Al₃S₂ in R32, no. 155 was studied in SCAN (remark: doubtful: it includes the strain energy of another functional's geometry), where its E_f equals -0.21 eV per atom.
Within r2SCAN, PtCoNiAl₃ in P4mm, no. 99 is found to have an E_f of -0.72 eV per atom.
scheelite-type SrWO₄ was studied in PBEsol, where its E_f equals -2.71 eV per atom. In experiments on it, the formation enthalpy is -393 kcal/mol (298 K).
Within PBE, Ti₂CuGa in I4/mmm, no. 139 (remark: doubtful: it includes the strain energy of another functional's geometry) is found to have an E_f of -0.28 eV per atom.
AlB2-type TaB₂ in P6/mmm, no. 191 was studied in r2SCAN, where its E_f equals -0.68 eV per atom. In the lab, it shows a formation enthalpy of -189 kJ/mol, or -0.652 eV per atom (at 298 K, by fluorine bomb calorimetry).
WSeTe in R3m, no. 160 was studied in LDA, where its E_f equals -0.34 eV per atom.
HfZrC in R3m, no. 160 was studied in LDA, where its E_f equals -0.71 eV per atom.
Within PBE, Ta₂Be in I4/mcm, no. 140 (remark: doubtful: it includes the strain energy of another functional's geometry) is found to have an E_f of -0.15 eV per atom.
Rb2PtSi2 in P-3m1 was studied in MS2 (remark: doubtful: it includes the strain energy of another functional's geometry), where its E_f equals 0.16 eV per atom.
NaNSiO in R3m, no. 160 was studied in SCAN, where its E_f equals -0.70 eV per atom.
Within r2SCAN, RuPtAgAl in F-43m, no. 216 is found to have an E_f of -0.17 eV per atom.
LiHF₂ in R-3m, no. 166 was studied in PBE, where its E_f equals -2.33 eV per atom. Measurements on LiHF2 (R-3m) find a formation enthalpy of -225.22 kcal/mol (298 K).
CdHgTe2 in P3m1 was studied in PBE, where its E_f equals -0.31 eV per atom.
GaAlP2 in P3m1 was studied in WC, where its E_f equals -0.50 eV per atom.
MoCu₂Al in F-43m, no. 216 was studied in MACE-MPA-0 (machine-learned potential), where its E_f equals 0.17 eV per atom.
otavite (CdCO3) in R-3c was studied in PBE+D3(BJ) (remark: doubtful: it includes the strain energy of another functional's geometry), where its E_f equals -1.34 eV per atom. As measured, it has a formation enthalpy of -754 kJ/mol, or -1.56 eV/atom (trigonal).
Within BLYP, Nb2CP in P63/mmc is found to have an E_f of -0.79 eV per atom.
Within PET-MAD-S 1.6+D3(BJ) (machine-learned potential), RbN3 in P4/mmm is found to have an E_f of -0.26 eV per atom. Experimentally, RbN3 (I4/mcm) has a formation enthalpy of -0.0011 eV/atom (298 K).
MoAlN2 in P3m1 was studied in r2SCAN, where its E_f equals -0.75 eV per atom.
Zr₂CN in R-3m, no. 166 was studied in r2SCAN, where its E_f equals -1.56 eV per atom.
Within PET-OMat-S (machine-learned potential), NbMoN₂ in P6₃/mmc, no. 194 is found to have an E_f of -0.79 eV per atom.
Within PBEsol, TiNiGe half-Heusler is found to have an E_f of -0.74 eV per atom.
Within r2SCAN, HfVMoC2 in R3m is found to have an E_f of -0.55 eV per atom.
Within r2SCAN, Ni₃N in P6₃22, no. 182 is found to have an E_f of 0.03 eV per atom.